Within r²SCAN, BaMg in Pmma is found to have a Debye temperature Θ$_D$ from the average sound velocity of 171.0 K.
A substitutional tin impurity at the indium site in BaIn$_2$Sb in P4mm (1 out of 16) was studied in vdW-DF, where its average DOS within approximately ±0.4 eV of the Fermi level equals 0.331 states/eV per atom.
A neutral N vacancy (site 3 of 8) in InAl7N8 in Pm (32-atom cell, from the pure elements) was studied in mBEEF (remark: doubtful: it includes the strain energy of another functional's geometry), where its formation energy equals 4.5 eV.
In experiments on LaNbO4 (C2/c), the optical gap is 4.35 eV (from a fit that allows for excitons, at an unstated temperature, by diffuse reflectance, on a powder). Within HSE, the (110) surface of fergusonite LaNbO4 in C2/c (9.8 Å film) is found to have a calculated minimum direct band gap of 5.322 eV.
A substitutional strontium impurity at the lanthanum site in Cs$_2$LaLuS$_4$ in P-3m1 (1 out of 4) was studied in DD-r2SCANH (remark: doubtful), where its net spin magnetization integrated over the cell equals 0.500 μB and its maximum site-projected spin moment equals 0.033 μB.
Experimentally, NaMoF6 (Fm-3m) has a volume of 17.19 Å³/atom (diffraction). NaMoF$_6$ in Fm-3m was studied in r²SCAN, where its cell volume per atom equals 18 Å3/atom.
Within PET-OMAD-S (machine-learned potential), a neutral Ag vacancy (site 2 of 2) in Ag2CuPTe4 in I-4 (32-atom cell, from the pure elements) is found to have a formation energy of 0.3 eV.
Within HSE12s, the (11-20) surface of LaSF in P-6m2 (8.2 Å film) is found to have an electron affinity (EA) of 3.1 eV.